ScIn4AlN6 [P3m1], Ga substituting for In (site 3 of 4), 1 in 16 | r2SCAN+D3(BJ) | calculated largest spacing between adjacent energy levels near the Fermi level: 1.045 eV | calculated HOMO-LUMO gap: 1.045 eV
TiSn2O4 [P42/mbc], point defect Rh_Ti, 1 of 4 replaced | mBEEF | calculated largest spacing between adjacent energy levels near the Fermi level: 1.037 eV | calculated HOMO-LUMO gap: 0.000 eV; vs observed: TiSn2O4 (P42/mbc): optical gap = 1.5 eV (roughly, the onset of the photovoltage, at an unstated temperature, by surface photovoltage spectroscopy, on a powder)
ordered WSe0.5Te1.5 [P-3m1] | DD-r2SCANH | calculated largest spacing between adjacent energy levels near the Fermi level: 0.838 eV | calculated HOMO-LUMO gap: 0.838 eV
Cd5Hg2ZnS8 [P1], neutral Hg-on-Cd antisite (site 4 of 5), 32-atom cell | HSE06 hybrid DFT | calculated largest spacing between adjacent energy levels near the Fermi level: 1.634 eV | calculated HOMO-LUMO gap: 1.634 eV